Q: What does rVV10 give for monoclinic Pb6H18F2N2Pd (C2/m)?
A: The electron band mass is 0.48 m₀.

Q: What does optB88-vdW give for triclinic PdS2Br6 (P-1) (at 2 GPa)?
A: The cell volume per atom is 25.3 Å³ per atom.

Q: What does MACE-MPA-0 (machine-learned potential) give for rhombohedral IrCo2NiAl4 (R-3m)?
A: The formation energy from the elements is -0.69 eV per atom.

Task: estimate the HSE06 result for cubic MnTcF6 (Fm-3m) (spins alternating (001) planes).
Answer: calculated bandgap 3.52 eV

Q: What does rVV10 give for hexagonal Xe (P6_3/mmc) (-3.6% biaxial strain in the (0001) plane, other dimensions held)?
A: The E_strain is 8.847 meV atom⁻¹ and the average in-plane stress (σxx + σyy)/2 (tensile > 0) is -0.773 GPa.

Task: estimate the r2SCAN result for orthorhombic La3Pd4Cu4 (Immm).
Answer: lattice parameter along the a axis 4.247 Å, lattice constant b 7.044 Å, unit-cell edge length c 14.33 Å, theoretical density 8.495 g/cc, average nearest-neighbor distance ⟨dNN⟩ 2.696 Å and shortest La–neighbor distance in the first coordination shell 3.009 Å

Q: What does HSE12 give for trigonal BaMoV2O8 (P-3m1)?
A: The maximum spin magnetic moment on a single atom is 1.563 μB.

Q: What does r²SCAN50 give for trigonal Cu2C2N2SeS (P3m1)?
A: The absorption edge at α = 10 μm⁻¹ is 6.607 eV, the R at 589 nm is 9.623 %, the refractive index at a wavelength of 589 nm is 1.899, the k at 589 nm is 0.000, the refractive index at a wavelength of 193 nm is 2.589 and the k at 193 nm is 0.060.

Q: What does HSE06+D3 give for cubic Ne (Im-3m) (remark: doubtful: two programs disagree under rVV10)?
A: The cell volume per atom is 18.1 Å³ per atom.

Task: estimate the r2SCAN result for Ag2Sb2MnSe6 (C2) (C2 order with 67% unlike pairs).
Answer: average DOS within approximately ±0.4 eV of the Fermi level 0.380 states/eV per atom, spin polarization near the Fermi level 38.55 %, maximum spin magnetic moment on a single atom 4.253 μB and energy relative to the C2/m ordering 4.844 meV atom⁻¹

Q: What does r2SCAN give for rhombohedral CsIrF6 (R-3m)?
A: The cell volume per atom is 18.2 Å³ per atom.

Task: estimate the PET-MAD-S 1.6 (machine-learned potential) result for orthorhombic La3CuZn2CdSi2 (Amm2).
Answer: bulk modulus B 62 GPa

Task: estimate the PBEsol result for hexagonal TiNi7 (P-6m2).
Answer: transverse acoustic velocity vT in polycrystalline form 3.067 km/s and ΘD (elastic) 463.1 K

Q: What does PBEsol give for Ge7C3 (Cm) (on the lattice of Si7C3)?
A: The calculated bandgap is 0.00 eV.

Q: What does HSE06 give for Pb3HgS2Se2 (R3m) (remark: doubtful: it includes the strain energy of another functional's geometry)?
A: The formation energy from the elements is -0.43 eV per atom.

Q: What does PET-OMat-S (machine-learned potential) give for Sc3As2Se (P63/mmc)?
A: The cell volume per atom is 20.8 Å³ per atom.

Task: estimate the r2SCAN result for tetragonal Fe2Rh5Pt (I4/mmm).
Answer: average DOS within approximately ±0.2 eV of the Fermi level 0.744 states/eV per atom, spin polarization near the Fermi level -3.17 % and maximum spin magnetic moment on a single atom 3.354 μB

Task: estimate the HSE06 result for orthorhombic Pb2CdS2Se (Imm2).
Answer: cell volume per atom 25.5 Å³ per atom

Task: estimate the HSE06@PBE result for MgCdZn2O4 (Pm) (-1% biaxial strain in the (010) plane).
Answer: calculated bandgap 2.46 eV

Q: What does BEEF-vdW give for cubic Fe3Pt (Pm-3n) (spins up-up-down)?
A: The average DOS within approximately ±0.2 eV of the Fermi level is 1.064 states/eV per atom, the spin polarization near the Fermi level is 4.42 %, the maximum spin magnetic moment on a single atom is 2.834 μB and the ΔE vs. the FM-start solution is 174.1 meV per Fe atom.
As measured, Fe3Pt (Pm-3m) has an ordered moment of 2.7 μB (for Fe).

Q: What does LDA give for cubic Mn7Sn (Fm-3m)?
A: The net magnetic moment μ is 2.87 μ_B/atom.

Q: What does PBEsol give for cubic BiAuF6 (Fm-3m)?
A: The formation energy from the elements is -1.57 eV per atom.

Q: What does PBEsol give for monoclinic Mo2Ni2Ge3Si (Pm)?
A: The cell volume per atom is 14.5 Å³ per atom.

Q: What does PBEsol+DMFT give for Cs2LiRhF6 (P-3m1)?
A: The calculated bandgap is 3.57 eV.

Q: What does LDA give for orthorhombic MnFePtCo (Imm2) (-3.6% uniaxial strain along [100])?
A: The net magnetic moment μ is 0.00 μ_B/atom.

Task: estimate the PBEsol+SOC result for cubic WGaI6 (F-43m).
Answer: average DOS within approximately ±0.2 eV of the Fermi level 0.776 states/eV per atom

Q: What does PET-OMat-S (machine-learned potential) give for tetragonal Ti5CoZn4 (P4/mmm)?
A: The lowest optical phonon frequency at Γ (imaginary shown as negative) is 56.96 cm-1.

Task: estimate the DSH result for monoclinic C2H8N4O3 (P2_1/c) (at 2 GPa).
Answer: calculated bandgap 9.27 eV

Task: estimate the WC result for NbS (P-6m2) (+1.5% biaxial strain in the (0001) plane).
Answer: calculated bandgap 0.00 eV

Task: estimate the MS-B86bl result for trigonal CuPt4Ag3 (P3m1).
Answer: average DOS within approximately ±0.2 eV of the Fermi level 0.903 states/eV per atom

Task: estimate the MACE-MPA-0 (machine-learned potential) result for Co2RhAl (P4/mmm).
Answer: lowest optical phonon frequency at Γ (imaginary shown as negative) 88.44 cm-1

Q: What does r2SCAN give for orthorhombic NbWTi2O8 (C222)?
A: The lattice parameter along the a axis is 5.570 Å, the lattice constant b is 8.806 Å, the unit-cell edge length c is 5.570 Å, the theoretical density is 6.084 g/cc and the average nearest-neighbor distance ⟨dNN⟩ is 1.967 Å.